Simulation summary

According to DD-r²SCANH with spin-orbit coupling, KCd6ScTe8 (P-3m1, no. 164) has a computed band gap Eg of 1.8 eV.
According to DFT-HSE06, Tl2In10Sn3Te19 (C2, no. 5) has a computed band gap Eg of 1.4 eV.
At the DFT-HSE06 level, LiAgCl2 (R-3m, no. 166) shows a computed band gap Eg of 4.1 eV.
At the DFT-HSE06 level, Be2SiO4 (Pmn21) shows a computed band gap Eg of 8.1 eV. In the lab, Be2SiO4 (R-3) shows a band gap of 8.5 eV (single crystal, 300 K, estimate from VUV reflection and luminescence excitation spectra).